Relaxed structures from a DFT study of Rh on Ti's site in BaTiO3 (R3m)

They can include metastable forms and reference structures, such as a clean host or a free molecule. Learned potentials proposed many of the starting structures, and made any amorphous part.

A periodic cell (Ba26O78RhTi25, charge +1, atomic moments summing to 1.9 μB), relaxed in r2SCAN with forces of up to 0.13 eV/Å left:
130
Lattice="-2.8399 11.4772 -4.6628 -8.5196 -1.6396 -9.3255 -5.6797 6.5584 9.3255" pbc="T T T"
Ba -11.341 9.837 -13.943
O -9.916 4.114 -11.553
O -9.939 9.033 -11.584
Rh -11.344 9.85 -10.441
Ba -8.516 8.205 -9.325
O -10.007 10.625 -9.296
O -8.519 3.229 -9.216
O -9.958 5.747 -9.222
O -11.35 8.173 -9.232
O -12.801 10.69 -9.231
O -7.145 10.673 -9.215
O -14.203 13.112 -9.229
Ti -8.488 1.641 -8.225
Ti -11.355 6.517 -8.215
Ti -8.395 11.548 -8.125
Ba -8.512 4.917 -6.992
Ba -11.361 9.845 -6.974
Ba -5.654 9.836 -6.988
O -8.513 0.003 -6.926
O -9.972 2.486 -6.898
O -7.083 2.472 -6.904
O -11.359 4.92 -6.912
O -5.679 4.89 -6.892
O -12.801 7.399 -6.892
O -9.916 7.395 -6.898
O -7.122 7.401 -6.895
O -8.534 9.816 -6.908
O -12.752 12.322 -6.896
O -9.966 12.304 -6.904
Ti -11.353 3.271 -5.907
Ti -5.674 3.287 -5.912
Ti -8.534 8.188 -5.924
Ti -11.355 13.126 -5.913
Ba -8.512 1.647 -4.655
Ba -11.358 6.564 -4.652
Ba -5.671 6.555 -4.663
Ba -14.189 11.486 -4.656
O -5.692 1.598 -4.553
O -9.912 4.125 -4.572
O -7.119 4.116 -4.565
O -4.236 4.113 -4.559
O -8.513 6.542 -4.571
O -12.749 9.038 -4.565
O -9.955 9.036 -4.566
O -7.074 9.04 -4.573
O -11.353 11.457 -4.561
Ba -8.523 11.488 -4.642
O -15.586 13.95 -4.566
O -12.801 13.963 -4.559
O -9.907 13.956 -4.568
O -4.278 9.042 -4.548
O -5.681 11.451 -4.548
Ti -8.517 4.927 -3.586
Ti -2.829 4.938 -3.583
Ti -11.355 9.837 -3.579
Ti -5.729 9.815 -3.594
Ti -14.185 14.77 -3.578
O -4.276 0.806 -2.267
Ba -11.351 3.295 -2.325
Ba -5.671 3.304 -2.321
Ba -14.18 8.21 -2.329
Ba -8.525 8.196 -2.321
Ba -2.827 8.216 -2.317
Ba -11.353 13.12 -2.33
Ba -5.667 13.122 -2.31
O -2.843 3.236 -2.22
O -8.51 3.259 -2.234
O -12.76 5.757 -2.226
O -9.957 5.761 -2.239
O -7.064 5.77 -2.236
O -4.278 5.766 -2.23
O -11.351 8.177 -2.236
O -5.671 8.199 -2.234
O -12.797 10.672 -2.227
O -9.899 10.677 -2.231
O -7.1 10.67 -2.229
O -4.185 10.71 -2.175
O -14.19 13.085 -2.231
O -8.51 13.093 -2.228
O -12.749 15.592 -2.233
Ti -14.193 11.489 -1.252
Ti -2.762 1.68 -1.192
Ti -11.356 6.558 -1.244
Ti -5.674 6.568 -1.249
Ti -8.518 11.48 -1.244
Ba -8.513 4.929 0
Ba -2.833 4.926 0.006
Ba -11.35 9.841 0
Ba -5.681 9.84 0.024
Ba -8.522 14.766 0.001
O -4.282 2.47 0.097
O -1.422 2.458 0.077
O -11.341 4.9 0.085
O -5.671 4.901 0.097
O -12.801 7.402 0.088
O -9.914 7.4 0.103
O -7.12 7.401 0.102
O -4.23 7.403 0.102
O -8.514 9.819 0.103
O -12.754 12.312 0.102
O -9.957 12.316 0.101
O -7.062 12.323 0.105
O -11.356 14.733 0.102
Ti -5.672 3.286 1.078
Ti -8.519 8.203 1.086
Ti -11.357 13.123 1.077
Ti -5.708 13.148 1.113
Ba -5.68 6.564 2.336
Ba -8.518 11.483 2.338
O -7.12 4.12 2.431
O -4.229 4.124 2.431
O -8.516 6.537 2.44
Ba -11.362 6.554 2.354
O -9.964 9.036 2.439
O -7.071 9.041 2.435
O -5.676 11.461 2.431
O -9.903 13.962 2.438
O -7.102 13.951 2.412
O -8.51 16.37 2.437
Ti -8.507 4.923 3.409
Ti -5.672 9.848 3.416
Ti -8.512 14.773 3.423
Ba -8.496 8.218 4.668
O -7.076 5.761 4.771
O -4.284 5.766 4.761
O -5.679 8.178 4.769
O -7.121 10.679 4.769
O -8.511 13.095 4.762
Ti -5.663 6.568 5.746
O -7.136 7.393 7.11

A periodic cell (Ba26O78RhTi25, charge +3), relaxed in r2SCAN with forces of up to 0.10 eV/Å left:
130
Lattice="-2.8399 11.4772 -4.6628 -8.5196 -1.6396 -9.3255 -5.6797 6.5584 9.3255" pbc="T T T"
Ba -11.348 9.868 -13.902
O -9.919 4.145 -11.502
O -9.999 9.075 -11.485
Rh -11.363 9.861 -10.384
Ba -8.515 8.225 -9.256
O -12.733 10.654 -9.25
O -9.997 10.65 -9.25
O -8.53 3.277 -9.174
O -9.976 5.8 -9.168
O -11.37 8.268 -9.231
O -7.152 10.69 -9.174
O -14.187 13.135 -9.197
Ti -8.48 1.732 -8.174
Ti -11.366 6.447 -8.084
Ti -8.394 11.575 -8.07
O -7.111 2.483 -6.86
Ba -8.514 4.943 -6.923
O -11.364 4.96 -6.878
O -12.803 7.433 -6.85
O -9.929 7.424 -6.855
O -8.539 9.833 -6.857
Ba -11.357 9.859 -6.924
Ba -5.681 9.871 -6.933
O -12.749 12.324 -6.87
O -9.968 12.319 -6.862
O -8.527 -0.026 -6.832
O -9.974 2.495 -6.843
O -5.692 4.904 -6.836
O -7.127 7.418 -6.844
Ti -8.541 8.211 -5.868
Ti -11.346 13.139 -5.871
Ti -11.362 3.22 -5.8
Ti -5.671 3.308 -5.846
Ba -8.512 1.666 -4.586
Ba -11.362 6.577 -4.59
Ba -5.694 6.572 -4.6
Ba -14.201 11.503 -4.596
Ba -8.525 11.507 -4.597
O -5.699 1.621 -4.511
O -9.919 4.142 -4.518
O -7.132 4.128 -4.511
O -4.247 4.134 -4.513
O -8.525 6.556 -4.517
O -4.255 9.041 -4.524
O -12.752 9.064 -4.519
O -9.96 9.056 -4.512
O -7.072 9.057 -4.518
O -11.358 11.475 -4.516
O -5.678 11.456 -4.497
O -15.589 13.973 -4.501
O -12.798 13.97 -4.528
O -9.912 13.969 -4.521
Ti -8.525 4.938 -3.53
Ti -2.836 4.96 -3.532
Ti -11.357 9.863 -3.537
Ti -5.759 9.852 -3.511
Ti -14.143 14.762 -3.543
Ba -11.367 3.322 -2.263
Ba -5.668 3.324 -2.267
Ba -14.181 8.239 -2.283
Ba -8.534 8.211 -2.27
Ba -2.843 8.221 -2.25
Ba -11.35 13.143 -2.274
O -4.283 0.828 -2.219
O -8.518 3.271 -2.184
O -2.841 3.259 -2.169
O -12.77 5.78 -2.164
O -9.972 5.774 -2.172
O -7.07 5.787 -2.18
O -4.281 5.789 -2.179
O -11.366 8.195 -2.172
O -5.673 8.213 -2.19
O -12.805 10.712 -2.179
O -9.899 10.7 -2.18
O -7.097 10.679 -2.193
O -4.208 10.707 -2.165
O -14.202 13.131 -2.181
O -8.511 13.109 -2.172
Ba -5.69 13.131 -2.249
O -12.774 15.606 -2.185
Ti -11.354 6.581 -1.188
Ti -5.683 6.587 -1.195
Ti -14.194 11.518 -1.21
Ti -8.533 11.5 -1.189
Ti -2.746 1.719 -1.123
O -1.429 2.48 0.136
Ba -8.507 4.949 0.054
Ba -2.848 4.937 0.059
Ba -11.346 9.871 0.054
Ba -5.692 9.854 0.076
Ba -8.55 14.79 0.069
O -4.287 2.485 0.157
O -11.362 4.916 0.167
O -5.672 4.916 0.156
O -12.827 7.423 0.17
O -9.922 7.42 0.159
O -7.125 7.421 0.153
O -4.237 7.435 0.157
O -8.517 9.839 0.154
O -12.759 12.337 0.154
O -9.955 12.336 0.151
O -7.041 12.342 0.153
O -11.366 14.751 0.159
Ti -5.683 3.296 1.13
Ti -8.519 8.225 1.137
Ti -11.374 13.143 1.133
Ti -5.806 13.196 1.277
Ba -11.345 6.588 2.411
Ba -5.695 6.57 2.401
Ba -8.542 11.502 2.397
O -7.072 13.954 2.436
O -7.137 4.134 2.486
O -4.227 4.144 2.494
O -8.525 6.557 2.489
O -9.978 9.055 2.491
O -7.073 9.068 2.485
O -5.669 11.498 2.459
O -9.903 13.982 2.502
O -8.516 16.387 2.499
Ti -8.52 4.95 3.469
Ti -5.678 9.864 3.467
Ti -8.611 14.846 3.548
Ba -8.498 8.239 4.724
O -7.087 5.78 4.824
O -4.287 5.78 4.818
O -5.677 8.203 4.816
O -7.123 10.707 4.812
O -8.512 13.114 4.814
Ti -5.676 6.594 5.8
O -7.133 7.415 7.163

A periodic cell (Ba26O78RhTi25, charge -2, atomic moments summing to 1 μB), relaxed in r2SCAN with forces of up to 0.10 eV/Å left:
130
Lattice="-2.8399 11.4772 -4.6628 -8.5196 -1.6396 -9.3255 -5.6797 6.5584 9.3255" pbc="T T T"
Ba -11.357 9.833 -13.932
O -9.861 8.982 -11.661
O -9.923 4.121 -11.563
Rh -11.354 9.843 -10.451
Ba -8.529 8.225 -9.324
O -8.516 3.27 -9.243
O -9.952 5.748 -9.234
O -11.353 8.14 -9.225
O -12.838 10.696 -9.22
O -14.205 13.106 -9.232
O -9.801 10.75 -9.12
Ti -8.514 1.577 -8.195
Ti -11.334 6.566 -8.22
Ti -8.458 11.521 -8.202
O -8.514 0.076 -6.997
Ba -8.514 4.918 -6.994
Ba -5.66 9.841 -6.988
Ba -11.328 9.854 -7
O -9.962 2.484 -6.899
O -7.06 2.489 -6.902
O -11.357 4.895 -6.893
O -5.671 4.901 -6.897
O -12.796 7.4 -6.898
O -9.918 7.39 -6.904
O -7.113 7.382 -6.918
O -8.483 9.823 -6.89
O -12.753 12.313 -6.902
O -9.941 12.346 -6.862
Ti -11.346 3.266 -5.895
Ti -5.671 3.269 -5.896
Ti -8.465 8.228 -5.889
Ti -11.377 13.138 -5.883
Ba -8.498 1.612 -4.655
Ba -11.34 6.564 -4.661
Ba -5.676 6.559 -4.661
Ba -8.514 11.482 -4.653
O -4.216 -0.783 -4.564
O -5.636 1.669 -4.569
O -9.912 4.096 -4.563
O -7.113 4.107 -4.565
O -4.221 4.134 -4.568
O -8.52 6.508 -4.567
O -12.763 9.033 -4.571
O -9.977 9.035 -4.573
O -7.149 8.975 -4.61
O -4.295 8.994 -4.635
O -11.358 11.45 -4.565
Ba -14.193 11.498 -4.648
O -5.713 11.454 -4.63
O -15.594 13.935 -4.599
O -12.772 13.942 -4.578
O -9.909 13.962 -4.548
Ti -8.511 4.911 -3.57
Ti -2.827 4.928 -3.567
Ti -11.357 9.839 -3.569
Ti -5.639 9.859 -3.574
Ti -14.253 14.783 -3.527
O -4.444 10.547 -2.383
Ba -11.351 3.278 -2.307
Ba -5.67 3.29 -2.315
O -5.715 8.127 -2.257
Ba -14.189 8.206 -2.31
Ba -8.52 8.191 -2.338
Ba -2.842 8.237 -2.319
O -7.184 10.659 -2.259
Ba -11.372 13.127 -2.327
Ba -5.651 13.085 -2.322
O -4.218 0.865 -2.227
O -8.517 3.259 -2.237
O -2.832 3.269 -2.241
O -12.755 5.75 -2.228
O -7.079 5.729 -2.226
O -9.957 5.756 -2.24
O -4.274 5.753 -2.23
O -11.35 8.17 -2.243
O -12.803 10.663 -2.24
O -9.944 10.671 -2.231
O -14.185 13.079 -2.235
O -8.524 13.094 -2.228
O -12.728 15.602 -2.235
Ti -2.812 1.644 -1.228
Ti -11.364 6.548 -1.231
Ti -5.668 6.561 -1.242
Ti -14.202 11.459 -1.221
Ti -8.526 11.476 -1.244
Ba -8.524 4.913 0.012
Ba -2.823 4.922 0.014
Ba -11.374 9.833 0.007
Ba -5.663 9.844 -0.022
Ba -8.517 14.756 0.006
O -4.274 2.48 0.112
O -1.411 2.478 0.069
O -11.335 4.905 0.068
O -5.675 4.891 0.109
O -12.782 7.399 0.068
O -9.912 7.395 0.108
O -7.12 7.397 0.1
O -4.242 7.386 0.095
O -8.518 9.813 0.097
O -12.755 12.316 0.093
O -9.97 12.305 0.096
O -7.091 12.305 0.088
O -11.354 14.737 0.096
Ti -5.674 3.283 1.1
Ti -8.518 8.199 1.09
Ti -11.359 13.118 1.09
Ti -5.686 13.121 1.097
Ba -5.666 6.565 2.336
Ba -8.517 11.482 2.336
O -7.104 4.124 2.441
O -4.229 4.109 2.439
Ba -11.384 6.543 2.359
O -8.507 6.546 2.43
O -9.95 9.036 2.426
O -7.065 9.042 2.431
O -5.674 11.461 2.426
O -9.904 13.942 2.406
O -7.12 13.942 2.415
O -8.509 16.375 2.426
Ti -8.519 4.935 3.43
Ti -5.661 9.852 3.418
Ti -8.52 14.766 3.427
Ba -8.497 8.217 4.67
O -7.05 5.763 4.764
O -4.27 5.763 4.767
O -5.666 8.182 4.763
O -7.113 10.681 4.761
O -8.513 13.103 4.762
Ti -5.661 6.568 5.755
O -7.106 7.399 7.092

A periodic cell (Ba26O78RhTi25, atomic moments summing to 0.9 μB), relaxed in r2SCAN:
130
Lattice="-2.8399 11.4772 -4.6628 -8.5196 -1.6396 -9.3255 -5.6797 6.5584 9.3255" pbc="T T T"
Ba -11.363 9.837 -13.941
O -9.921 4.12 -11.554
O -9.972 9.018 -11.57
Rh -11.366 9.841 -10.451
Ba -8.53 8.209 -9.318
O -8.532 3.253 -9.222
O -9.976 5.764 -9.221
O -11.377 8.184 -9.237
O -12.805 10.66 -9.24
O -9.902 10.686 -9.231
O -7.117 10.676 -9.225
O -14.199 13.085 -9.231
Ti -8.532 1.643 -8.238
Ti -11.368 6.534 -8.216
Ti -8.5 11.49 -8.229
Ba -8.52 4.924 -6.984
Ba -11.356 9.839 -6.983
Ba -5.68 9.838 -6.982
O -8.541 -0.012 -6.906
O -9.97 2.474 -6.893
O -7.083 2.482 -6.895
O -11.364 4.907 -6.909
O -5.686 4.897 -6.894
O -12.802 7.398 -6.898
O -9.919 7.398 -6.892
O -7.125 7.393 -6.897
O -8.521 9.818 -6.896
O -12.756 12.311 -6.897
O -9.965 12.314 -6.894
Ti -11.365 3.277 -5.906
Ti -5.685 3.276 -5.909
Ti -8.507 8.207 -5.903
Ti -11.357 13.116 -5.912
Ba -8.52 1.633 -4.658
Ba -11.357 6.563 -4.655
Ba -5.684 6.567 -4.658
Ba -14.202 11.479 -4.66
Ba -8.515 11.473 -4.655
O -5.679 1.625 -4.564
O -9.921 4.112 -4.567
O -7.129 4.111 -4.562
O -4.237 4.121 -4.565
O -8.523 6.531 -4.562
O -12.758 9.036 -4.566
O -9.969 9.036 -4.561
O -7.077 9.032 -4.567
O -4.281 9.016 -4.597
O -11.365 11.454 -4.563
O -5.697 11.459 -4.593
O -15.592 13.938 -4.58
O -12.813 13.956 -4.56
O -9.924 13.952 -4.563
Ti -8.519 4.917 -3.578
Ti -2.844 4.922 -3.577
Ti -11.36 9.839 -3.575
Ti -5.646 9.857 -3.558
Ti -14.202 14.749 -3.577
O -4.251 0.835 -2.253
Ba -11.361 3.282 -2.325
Ba -5.679 3.284 -2.326
Ba -14.204 8.2 -2.327
Ba -8.518 8.2 -2.332
Ba -2.849 8.223 -2.323
O -4.298 10.637 -2.31
Ba -11.364 13.121 -2.326
Ba -5.671 13.099 -2.323
O -8.526 3.254 -2.232
O -2.846 3.253 -2.237
O -7.083 5.745 -2.231
O -12.762 5.754 -2.227
O -9.972 5.754 -2.228
O -4.286 5.754 -2.232
O -11.369 8.175 -2.229
O -5.691 8.159 -2.236
O -12.814 10.678 -2.231
O -9.931 10.674 -2.231
O -7.145 10.672 -2.236
O -14.209 13.1 -2.23
O -8.528 13.094 -2.231
O -12.757 15.592 -2.232
Ti -2.836 1.634 -1.243
Ti -11.366 6.558 -1.244
Ti -5.685 6.556 -1.249
Ti -14.204 11.482 -1.248
Ti -8.529 11.474 -1.248
Ba -8.524 4.921 0.006
Ba -2.849 4.913 -0.002
Ba -11.368 9.838 0.007
Ba -5.682 9.84 -0.007
Ba -8.532 14.758 0.002
O -4.29 2.472 0.1
O -1.412 2.482 0.086
O -11.369 4.895 0.107
O -5.684 4.892 0.103
O -12.815 7.393 0.108
O -9.926 7.394 0.105
O -7.131 7.394 0.101
O -4.242 7.391 0.105
O -8.527 9.815 0.099
O -12.768 12.314 0.1
O -9.975 12.31 0.097
O -7.083 12.313 0.101
O -11.368 14.732 0.099
Ti -5.685 3.275 1.084
Ti -8.53 8.197 1.084
Ti -11.365 13.115 1.084
Ti -5.716 13.129 1.109
Ba -5.69 6.559 2.337
Ba -8.53 11.476 2.336
O -7.126 4.117 2.433
O -4.235 4.119 2.434
Ba -11.383 6.548 2.35
O -8.526 6.537 2.431
O -9.969 9.032 2.431
O -7.076 9.037 2.431
O -5.677 11.456 2.422
O -9.909 13.947 2.42
O -7.109 13.938 2.407
O -8.514 16.368 2.429
Ti -8.528 4.92 3.416
Ti -5.683 9.841 3.416
Ti -8.529 14.763 3.423
Ba -8.518 8.203 4.668
O -7.073 5.756 4.765
O -4.28 5.754 4.761
O -5.678 8.175 4.761
O -7.122 10.677 4.76
O -8.518 13.095 4.76
Ti -5.68 6.56 5.752
O -7.125 7.392 7.093

A periodic cell (Ba26O78RhTi25, charge +2, atomic moments summing to 2.8 μB), relaxed in r2SCAN with forces of up to 0.12 eV/Å left:
130
Lattice="-2.8399 11.4772 -4.6628 -8.5196 -1.6396 -9.3255 -5.6797 6.5584 9.3255" pbc="T T T"
Ba -11.353 9.852 -13.924
O -9.916 4.131 -11.527
O -10 9.062 -11.493
Rh -11.364 9.85 -10.399
Ba -8.522 8.211 -9.278
O -8.533 3.262 -9.205
O -9.978 5.78 -9.19
O -11.365 8.247 -9.235
O -12.748 10.655 -9.246
O -9.973 10.651 -9.238
O -7.144 10.679 -9.194
O -14.193 13.117 -9.216
Ti -8.507 1.705 -8.23
Ti -11.367 6.459 -8.133
Ti -8.42 11.541 -8.13
Ba -8.513 4.929 -6.953
Ba -5.679 9.845 -6.967
Ba -11.36 9.851 -6.952
O -9.969 2.486 -6.869
O -7.1 2.471 -6.874
O -11.363 4.941 -6.904
O -5.687 4.893 -6.867
O -12.802 7.416 -6.872
O -9.925 7.409 -6.875
O -7.129 7.402 -6.864
O -8.532 9.82 -6.872
O -12.751 12.318 -6.887
O -9.965 12.315 -6.878
O -8.531 -0.048 -6.833
Ti -11.362 3.24 -5.854
Ti -5.679 3.29 -5.886
Ti -8.539 8.198 -5.893
Ti -11.347 13.123 -5.9
Ba -8.517 1.651 -4.615
Ba -11.36 6.57 -4.62
Ba -5.686 6.556 -4.634
Ba -14.197 11.487 -4.631
Ba -8.526 11.492 -4.625
O -5.694 1.607 -4.532
O -9.922 4.128 -4.545
O -7.13 4.119 -4.538
O -4.238 4.122 -4.536
O -8.52 6.545 -4.54
O -12.754 9.047 -4.541
O -9.962 9.043 -4.533
O -7.068 9.042 -4.542
O -4.261 9.03 -4.548
O -5.68 11.444 -4.526
O -11.359 11.463 -4.538
O -15.588 13.959 -4.528
O -12.799 13.963 -4.547
O -9.918 13.96 -4.545
Ti -8.523 4.927 -3.559
Ti -2.838 4.945 -3.558
Ti -11.361 9.847 -3.561
Ti -5.736 9.829 -3.556
Ti -14.15 14.747 -3.573
Ba -11.363 3.308 -2.293
Ba -5.677 3.305 -2.303
Ba -14.19 8.21 -2.313
Ba -8.53 8.201 -2.295
Ba -2.84 8.212 -2.279
Ba -11.349 13.127 -2.3
Ba -5.683 13.118 -2.279
O -4.272 0.818 -2.237
O -2.844 3.241 -2.196
O -8.519 3.263 -2.208
O -12.767 5.761 -2.195
O -9.971 5.764 -2.2
O -7.071 5.771 -2.208
O -4.285 5.771 -2.205
O -11.368 8.182 -2.198
O -5.67 8.199 -2.213
O -12.812 10.695 -2.203
O -9.907 10.685 -2.206
O -7.106 10.672 -2.212
O -4.207 10.697 -2.176
O -14.204 13.118 -2.205
O -8.512 13.099 -2.199
O -12.773 15.597 -2.205
Ti -2.789 1.673 -1.184
Ti -11.361 6.567 -1.218
Ti -5.685 6.575 -1.226
Ti -14.198 11.507 -1.237
Ti -8.529 11.483 -1.22
Ba -8.513 4.94 0.028
Ba -2.852 4.92 0.024
Ba -11.352 9.849 0.025
Ba -5.68 9.848 0.047
Ba -8.544 14.773 0.033
O -4.288 2.473 0.125
O -1.418 2.473 0.123
O -11.365 4.903 0.144
O -5.676 4.902 0.124
O -12.825 7.406 0.144
O -9.923 7.404 0.132
O -7.125 7.409 0.125
O -4.232 7.42 0.129
O -8.516 9.828 0.126
O -12.761 12.321 0.127
O -9.963 12.324 0.129
O -7.05 12.33 0.129
O -11.366 14.739 0.13
Ti -5.686 3.283 1.098
Ti -8.525 8.209 1.106
Ti -11.374 13.126 1.103
Ti -5.786 13.183 1.212
Ba -11.364 6.567 2.382
Ba -5.694 6.564 2.363
Ba -8.535 11.486 2.365
O -5.671 11.476 2.442
O -7.076 13.945 2.414
O -7.132 4.124 2.46
O -4.227 4.134 2.463
O -8.528 6.542 2.461
O -9.976 9.039 2.46
O -7.075 9.052 2.458
O -9.896 13.967 2.47
O -8.512 16.369 2.47
Ti -8.523 4.93 3.437
Ti -5.681 9.854 3.436
Ti -8.573 14.807 3.492
Ba -8.505 8.22 4.689
O -7.081 5.765 4.796
O -4.281 5.766 4.786
O -5.679 8.183 4.788
O -7.124 10.689 4.789
O -8.51 13.101 4.784
Ti -5.674 6.576 5.767
O -7.134 7.395 7.135

A periodic cell (Ba12O36RhTi11, charge +5), relaxed in HSE06 with forces of up to 0.18 eV/Å left:
60
Lattice="-5.6797 6.5584 -4.6628 2.8399 8.198 4.6628 5.6797 6.5584 -4.6628" pbc="T T T"
Ba -0.004 13.125 -9.263
Ba 0.002 9.879 -6.956
O -2.847 9.808 -6.898
O 2.851 9.79 -6.883
O -0.009 14.675 -6.857
O 1.441 17.245 -6.912
O -1.331 12.354 -6.827
O 1.331 12.36 -6.831
Ti 2.848 8.314 -5.785
Rh -0.001 13.119 -5.758
Ba -2.811 11.472 -4.656
Ba 2.812 11.508 -4.652
O 1.341 13.896 -4.65
Ba -0.002 16.358 -4.678
O -2.825 6.539 -4.57
O 2.837 6.506 -4.569
O 1.427 9.011 -4.603
O 4.255 9.025 -4.606
O 0.014 11.545 -4.633
O -1.339 13.882 -4.642
O 4.187 13.989 -4.571
O 2.825 16.373 -4.56
O -1.351 9.054 -4.544
Ti 5.697 9.917 -3.636
Ti -0.019 9.676 -3.471
Ti 3.001 14.841 -3.473
Ba 0.001 13.099 -2.356
Ba -2.878 8.193 -2.318
O 0.011 8.213 -2.285
Ba 2.872 8.184 -2.294
O 4.229 10.671 -2.26
O 2.834 13.088 -2.253
Ba 5.683 13.115 -2.326
O 4.249 15.584 -2.286
O -1.386 5.773 -2.236
O 1.382 5.769 -2.237
O -1.443 10.667 -2.24
O 1.465 10.667 -2.249
O -2.832 13.071 -2.221
O -1.374 15.577 -2.224
O 1.373 15.607 -2.248
Ti 0.003 6.492 -1.28
Ti -2.842 11.449 -1.282
Ti 2.848 11.451 -1.323
Ti 0.002 16.367 -1.264
Ba 0.003 9.86 0.001
Ba 2.849 14.746 -0.017
O 1.354 2.51 0.113
O -0.011 4.917 0.062
O 1.49 7.401 0.113
O 2.856 9.782 0.12
O -1.376 12.341 0.128
O 1.391 12.319 0.088
O 4.293 12.301 0.089
O 7.063 12.325 0.126
Ti 0.074 13.092 1.019
Ti 5.613 13.063 1.037
Ti 2.681 8.276 1.197
Ba 2.845 11.466 2.337
O 1.429 9.005 2.396

A periodic cell (Ba12O36RhTi11, charge +5, net moment 6 μB), relaxed in HSE06 with forces of up to 0.21 eV/Å left:
60
Lattice="-5.6797 6.5584 -4.6628 2.8399 8.198 4.6628 5.6797 6.5584 -4.6628" pbc="T T T"
Ba 0.01 9.852 -6.964
O -2.822 9.829 -6.922
O 2.858 9.787 -6.857
O 1.456 17.244 -6.919
O -1.364 12.329 -6.829
O 1.389 12.367 -6.819
O -0.051 14.66 -6.817
Ti 2.871 8.357 -5.798
Rh -0.032 13.031 -5.812
Ba -5.664 6.568 -4.654
O 1.397 13.914 -4.67
O -2.792 6.56 -4.574
O 1.433 8.988 -4.598
O 4.244 9.015 -4.591
O -1.328 9.072 -4.558
Ba 2.854 11.481 -4.614
O 0.026 11.552 -4.637
O -1.311 13.915 -4.639
O 4.172 13.99 -4.604
O 2.83 16.437 -4.562
O 2.912 6.386 -4.536
Ti 5.671 9.943 -3.622
Ti -0.013 9.663 -3.48
Ti 3.03 14.915 -3.469
Ba -2.829 8.232 -2.354
O 0.006 8.211 -2.286
Ba 2.81 8.197 -2.309
O -1.42 10.673 -2.267
O 1.467 10.666 -2.26
O 4.25 10.655 -2.251
Ba 0.025 13.088 -2.289
O 2.844 13.066 -2.253
Ba 5.655 13.126 -2.313
O 1.383 15.573 -2.306
O 4.252 15.587 -2.291
O -1.378 5.784 -2.215
O 1.376 5.754 -2.245
O -2.798 13.078 -2.24
O -1.356 15.589 -2.213
Ti -2.799 11.439 -1.332
Ti 2.844 11.474 -1.328
Ti 0.006 16.327 -1.313
Ti -0.045 6.519 -1.244
Ba 2.817 4.881 0.005
Ba 0.02 9.873 -0.008
Ba 5.665 9.896 -0.001
Ba 2.838 14.744 -0.042
O -0.021 4.915 0.06
O 1.441 7.378 0.115
O 2.882 9.712 0.108
O 1.403 12.307 0.087
O 4.243 12.283 0.121
O -1.357 12.368 0.15
O 7.053 12.377 0.12
O 1.322 2.496 0.162
Ti 0.077 13.123 0.992
Ti 2.615 8.262 1.208
Ti 5.453 13.076 1.169
Ba 2.828 11.434 2.333
O 1.415 9.008 2.403

A periodic cell (Ba12O36RhTi11, charge +3), relaxed in HSE06:
60
Lattice="-5.6797 6.5584 -4.6628 2.8399 8.198 4.6628 5.6797 6.5584 -4.6628" pbc="T T T"
Ba -0.001 13.111 -9.302
Ba -0.011 9.848 -6.988
O -2.847 9.809 -6.881
O 2.85 9.778 -6.852
O -0.006 14.669 -6.858
O 1.441 17.238 -6.906
O -1.331 12.352 -6.834
O 1.337 12.351 -6.836
Ti 2.835 8.309 -5.796
Rh 0.001 13.113 -5.767
Ba -2.822 11.464 -4.66
O 1.342 13.89 -4.654
Ba 0.004 16.392 -4.666
O 1.418 9.021 -4.59
O 4.267 9.025 -4.589
Ba 2.821 11.504 -4.65
O 0.013 11.553 -4.637
O -1.334 13.881 -4.649
O 4.201 13.974 -4.565
O -2.828 6.536 -4.544
O 2.836 6.518 -4.548
O -1.348 9.062 -4.539
O 2.831 16.347 -4.547
Ti 5.694 9.903 -3.628
Ti -0.026 9.677 -3.459
Ti 2.999 14.863 -3.486
Ba -2.864 8.202 -2.318
O 0.009 8.22 -2.276
Ba 2.861 8.186 -2.301
O 1.456 10.666 -2.259
O 4.234 10.662 -2.258
Ba -0.002 13.12 -2.346
Ba 5.685 13.125 -2.326
O 4.255 15.577 -2.273
O -1.382 5.771 -2.216
O 1.373 5.775 -2.218
O -1.433 10.674 -2.248
O -2.818 13.065 -2.22
O 2.829 13.067 -2.246
O -1.378 15.576 -2.234
O 1.379 15.588 -2.243
Ti 0 6.489 -1.258
Ti -2.845 11.488 -1.29
Ti 2.844 11.466 -1.33
Ti -0.002 16.373 -1.305
Ba -0.002 9.872 -0.003
Ba 2.843 14.735 -0.022
O 1.352 2.502 0.125
O -0.011 4.91 0.074
O 1.482 7.396 0.111
O 2.853 9.775 0.115
O -1.375 12.327 0.14
O 1.391 12.312 0.091
O 4.292 12.304 0.08
O 7.067 12.323 0.117
Ti 0.051 13.113 1.002
Ti 5.636 13.074 1.008
Ti 2.68 8.298 1.185
Ba 2.854 11.47 2.313
O 1.431 9.008 2.395
